DFT results

At the an optimally tuned hybrid (PBE-based) level, Ga3O3N (R-3m) shows a tuned short-range Fock exchange fraction α of 22.9 % and a WF spread Ω for the orbital used to tune the hybrid of 1.68 Å². At the RPBE level, the (001) surface plane of Pd₁₆B₃ (palladium boride) (C2/c) (remark: on the Pd8B side of (001), next to Pd) shows a RPBE activation energy for O₂* dissociation of 0.233 eV and a DFT-RPBE energy of side-by-side O₂ dissociation products of -1.24 eV. According to HSE06, CdGaPS (Pca2₁) has a calculated Eg of 2.3 eV. At the HSE06 level, MgIn₂N₂ (magnesium indium nitride) (R-3m) shows a formation energy per atom of -0.2 eV per atom. At the r2SCAN level, a neutral O vacancy in LiCoMnO₄ (lithium cobalt manganese oxide) (Imma) shows a M_tot(with vacancy) − M_tot(pristine) of 0.00 Bohr magnetons. At the an estimate of Ce³⁺'s light (r²SCAN+U ΔSCF and a learned potential's force constants) level, Ba₂CaTeO₆ (Fm-3m) shows an estimated Ce³⁺ Stokes shift of 0.30 eV and an estimated FWHM of each of the two Ce³⁺ emission bands at 300 K of 262 meV. At the HSE06 level, Ta₂VS₆ (tantalum vanadium sulfide) (Cm) shows a calculated direct gap Eg^dir of 1.09 eV. According to r2SCAN, CaZrP₂ (calcium zirconium phosphide) (R-3m) has a minimum anti-site pair energy of 1.08 eV. At the r²SCAN+D4 level, HfGe₁₆Si₁₅S₄₈ (P1) shows a formation energy per atom of -0.6 eV per atom. At the r2SCAN level, Mo₃Al₄Ge₂ (molybdenum aluminum germanide) (C2) shows a magnetic moment per atom of 0.0 Bohr magnetons per atom. According to G0W0 with the Bethe-Salpeter equation (from r²SCAN), beta-calcium orthosilicate has a calculated Eg^opt (G0W0+BSE) of 7.14 eV, a lowest direct excitonic transition energy from G₀W₀ and the Bethe–Salpeter equation of 7.14 eV and a calculated exciton binding energy Eb accounted for in the optical band gap of 0.71 eV. At the r²SCAN+rVV10 level, MgGeBr4 (R-3m) shows a magnetic moment per atom of 0.0 Bohr magnetons per atom. At the PBEsol level, Sc₈Te (scandium telluride) (I4/mmm) shows a bulk modulus B0 of 61 GPa. According to r²SCAN+U, the (10-4) surface of V9O17 (P-1) (remark: with the H2O split) has an Ead of H₂O on a metal(loid) cation of -1.58 eV and an adsorption energy difference (CO minus H₂O) at a metal or metalloid cation site of 0.58 eV. According to r²SCANh, Pb₁₆Ti₇SnO₃₂ (lead titanium tin oxide) (Cm) has a magnetic moment per atom of 0.0 Bohr magnetons per atom. According to r2SCAN, interstitial H in Gd₃Al₅O₁₂ garnet has an interstitial hydrogen binding energy of -2.76 eV, a relaxation volume of one H interstitial of 3.8 Å³ and a difference in total cell magnetic moment (with minus without one interstitial H atom) of 1 Bohr magnetons. At the r²SCAN+rVV10 level, manganese bismuth selenide (C2/m) shows a conduction-band density of states effective mass of 0.56 m0, a hole DOS mass of 0.76 m0, a minimum interband spacing to the next-higher band over near-edge electron states of 0.09 eV, a minimum directional electron effective mass of 0.17 m0, a maximum directional electron effective mass of 0.93 m0 and an absolute CBM offset between spin channels of 0.00 eV. According to r2SCAN, the (010) surface plane of Pr-Ni compound Pr₃Ni (Pnma) (remark: on (010), with the saddle 0.76 eV below the gas) has a r²SCAN barrier height Eb for dissociative chemisorption of gaseous H₂O of 0.00 eV. According to r²SCAN+U, Ca₂Fe₇O₁₁ (calcium iron oxide) (C2/m) has a formation energy per atom of -2.0 eV per atom. According to r2SCAN, the (210) surface plane of Ti3P-type Nb₃Si has a specific surface energy of 2.5 J/m². According to r2SCAN, a neutral Zn vacancy in ilmenite-type zinc tin trioxide has a M_tot(with vacancy) − M_tot(pristine) of 2 Bohr magnetons. According to r²SCAN+rVV10, CdI2-type MgI2 (P-3m1) has a bulk modulus B0 of 18 GPa. According to the study of a defect (r²SCAN, against HSE06's band edges), interstitial Ni in scandium sesquioxide (R-3c) has a formation energy of the defect with the Fermi level at mid-gap, under growth conditions that favour it of 1.93 eV and an interstitial E_f at EF = Eg/2 (elemental chemical potential) of 1.93 eV. According to PBEsol, CuPt-ordered GaAlAs2 (R3m) has a magnetic moment per atom of 0.0 Bohr magnetons per atom. At the r2SCAN level, the (111) surface plane of RhInSb (rhodium indium antimonide) (F-43m) (remark: on the In side of (111), O next to In, H to Rh) shows a r2SCAN activation energy for dissociation of adsorbed H₂O of 0.88 eV, a r²SCAN barrier height Eb for dissociative chemisorption of gaseous H₂O of 0.62 eV and a r2SCAN saddle-point energy for H₂O dissociation of 0.615 eV. According to the study of doping limits (r²SCAN+rVV10, against HSE06's band edges), NiSi3P4 (I-42m) has an n-type doping limit (E_CBM − EF) of -0.29 eV and an EF − EV at the p-type doping limit of -0.93 eV. According to r²SCAN+rVV10, the (20-1) surface plane of Hf-Co-In compound Hf₂CoIn (C2/m) (no spin) has a specific surface energy of 1.8 J/m². According to r²SCAN+rVV10, C₆H₄B₂O₄ (Pbca) has a calculated Eg of 4.0 eV. According to r2SCAN, anti-K2NiF4-type Ba₄Bi₂O has a mass density of 6.21 g cm⁻³, an energy relative to competing phases of 6 meV/atom and a cohesive energy of the solid of 3.92 eV per atom. According to r2SCAN, Sc4SiS3 (I4/mmm) has an average volume per atom of 18 Å³/atom. According to HSE06 with spin-orbit coupling, Cu₂ZnSnSe₂S₂ (Pmn2₁) has a calculated Eg of 1.0 eV. According to r²SCAN+rVV10, ScRuH3 (Pm-3m) has a bulk modulus B0 of 158 GPa.